Sr4Ti3O10 (space group I4/mmm) by r2SCAN+rVV10 (remark: without LO-TO splitting) => ω_max(Γ) 748 cm^-1
AlGeTe3 (space group R-3) by r2SCAN+rVV10 (remark: without LO-TO splitting) => ω_max(Γ) 295 cm^-1
double perovskite Ba₂CaO₆Te by HSE (remark: without LO-TO splitting) => ω_max(Γ) 764 cm^-1 [experiment: highest zone-centre phonon = 748 cm⁻¹ (powder, Raman)]
AlGeO₃ (space group P-31m) by r2SCANh (remark: without LO-TO splitting) => ω_max(Γ) 839 cm^-1
Al₇BN₈ (space group Cm) by r²SCAN (remark: without LO-TO splitting) => ω_max(Γ) 823 cm^-1
NaAlSe2 (space group I4/mcm) by B3LYP (remark: without LO-TO splitting) => ω_max(Γ) 405 cm^-1
AlF₄Tl (space group C2/c) by PBE0 (remark: without LO-TO splitting) => ω_max(Γ) 654 cm^-1
Gd2MoO6 (space group C2/c) by r²SCAN (remark: without LO-TO splitting) => ω_max(Γ) 867 cm^-1
CuAu-ordered InGaSb2 (space group P-4m2) by HSEsol (remark: without LO-TO splitting) => ω_max(Γ) 214 cm^-1
Cu₃PS₂Se₂ (space group Pmn2₁) by r²SCAN (remark: without LO-TO splitting) => ω_max(Γ) 429 cm^-1
InCrCl6 (space group C2) by r²SCAN (remark: without LO-TO splitting) => ω_max(Γ) 343 cm^-1
Ba₃O₄Zn (space group R-3c) by r2SCANh (remark: without LO-TO splitting) => ω_max(Γ) 588 cm^-1